Simulation summary

[MEAM (force field)] C (Fd-3m), -1% biaxial strain in the (001) plane: volume = 5.6 Å³/atom [measured: unstrained C (Fd-3m): volume 5.67 Å³/atom (diffraction)]
[PET-OMAD-S+D3(BJ) (machine-learned potential)] GaIn4As3Sb2 (No. 8), -1.6% (010) biaxial strain: volume = 27.9 Å³/atom
[WC] Ni2SiO4 (Fd-3m), spins ferromagnetic: volume = 9.3 Å³/atom [measured: Ni2SiO4 (Fd-3m): volume 9.30 Å³/atom (296 K, diffraction)]
[MACE-MPA-0 (machine-learned potential)] Zn4HgS5 (No. 160), ε_[1-100] = +1%, uniaxial: volume = 21.5 Å³/atom
[rev-vdW-DF2] GST124 (No. 160): volume = 31.2 Å³/atom
[r²SCAN+rVV10] Ge2SbInTe5 (No. 156): volume = 29.5 Å³/atom
[PBE] Al3InP2As2 (No. 25), at 0.5 GPa: volume = 23.3 Å³/atom
[PBE] rock-salt aluminum arsenide (No. 225), -1.5% (001) biaxial strain: volume = 18.3 Å³/atom [measured: unstrained AlAs (F-43m): volume 22.67 Å³/atom (diffraction)]
[SevenNet-l3i5 (machine-learned potential)] Ti2ZrHfN4 (No. 47), -1.2% (100) biaxial strain: volume = 10.8 Å³/atom
[PBE] Sn3SeTe2 (P-3m1), at 2 GPa: volume = 29.8 Å³/atom
[SevenNet-0 (machine-learned potential)] SnGeSi2O8 (No. 10): volume = 9.6 Å³/atom
[PET-OMat-S (machine-learned potential)] IrRu (No. 187), -1% (10-10) biaxial strain: volume = 14.0 Å³/atom
[PBE+D3(BJ)] Zn2STe (P3m1), -1.5% biaxial strain in the (11-20) plane: volume = 23.2 Å³/atom
[rev-vdW-DF2] boron arsenide (No. 187): volume = 18.4 Å³/atom [measured: BAs (F-43m): volume 13.63 Å³/atom (diffraction)]
[PBE] Zn4Mn (No. 229), ε_[001] = -1%, uniaxial (remark: not the ground state): volume = 17.7 Å³/atom
[MACE-MPA-0 (machine-learned potential)] MgCdZn4S6 (R3m), +1% biaxial strain in the (11-20) plane: volume = 21.9 Å³/atom
[LDA] AlBNP (No. 187), ε_[11-20] = -3%, uniaxial: volume = 13.7 Å³/atom
[PBE+U] Zn9Pd4Gd11 (No. 65): volume = 23.0 Å³/atom
[r²SCAN+D3(BJ)] Mo4Se3S5 (No. 8), -2.4% (100) biaxial strain: volume = 18.1 Å³/atom
[PBEsol] GaAl2BAs4 (Cm), +2.4% uniaxial strain along [100]: volume = 20.6 Å³/atom
[PBE+U] FeBaRbO3 (No. 64): volume = 19.1 Å³/atom
[PET-OMat-S (machine-learned potential)] AgCuBr2 (No. 160): volume = 26.8 Å³/atom
[CHGNet 0.3.0 (machine-learned potential)] VTiBa2S6 (No. 164), -0.75% (11-20) biaxial strain: volume = 22.6 Å³/atom
[PBE+D3] rock-salt sodium bromide (No. 225): volume = 26.5 Å³/atom [measured: volume 26.65 Å³/atom (305 K, diffraction)]